Na₃MnH₆ (R3̄, no. 148), -2.4% biaxial strain parallel to (112̄0) / GGA-PBEsol / volume: 10 Å3/atom
ordered ZnSe₀.₅Te₀.₅ (P4̄m2, no. 115) / r2SCAN+D3(BJ) / volume: 25 Å3/atom
ordered Cs₂NaP₀.₅As₀.₅ (P6̄m2, no. 187) / DFT-LDA / volume: 35 Å3/atom
Ti3AuRh2 (P4/mmm) / HSE (remark: doubtful) / volume: 16 Å3/atom
Pb4HgS5 (I4) / DFT-LDA (remark: doubtful) / volume: 24 Å3/atom
Sr₃As₂ (tristrontium diarsenide) (P3̄m1, no. 164) / PET-MAD-S 1.6 (machine-learned potential) (remark: doubtful: it relaxed to a cell whose proportions differ from the given one's by over 8%) / volume: 34 Å3/atom
Fr₂GeCl₄ (I4/mmm, no. 139) / r2SCAN+SOC / volume: 35 Å3/atom
BaLuCu₂Ge₂ (P3̄m1, no. 164) / r²SCAN / volume: 22 Å3/atom
LaPtI (P-3m1), +2.25% biaxial strain in the (0001) plane / HSE06+D3 / volume: 33 Å3/atom
ordered Sn₀.₅Ge₀.₅P (I4̄2d, no. 122) / SevenNet-l3i5 (machine-learned potential) (remark: doubtful: it relaxed to a cell whose proportions differ from the given one's by over 8%) / volume: 25 Å3/atom
ordered SrSe₀.₇₅S₀.₂₅ (Pm3̄m, no. 221) / GGA-PBEsol / volume: 29 Å3/atom
Sn₂Pb₃Se₂Te₃ (R3m, no. 160), -0.8% [11̄00] uniaxial strain / GGA-PBEsol / volume: 30 Å3/atom
Hf₃InB (Pm3̄m, no. 221) / PET-MAD-S 1.6 (machine-learned potential) / volume: 19 Å3/atom
SrRhP (P6̄m2, no. 187) / GGA-PBEsol / volume: 21 Å3/atom
AlB2-type zirconium boride (P6/mmm, no. 191), +0.5% biaxial strain parallel to (101̄0) / DFT-LDA / volume: 10 Å3/atom; vs measured: unstrained ZrB2 (P6/mmm): volume 10.18 Å³/atom (diffraction)
W₄AlGe (I422, no. 97) / r2SCAN+SOC / volume: 15 Å3/atom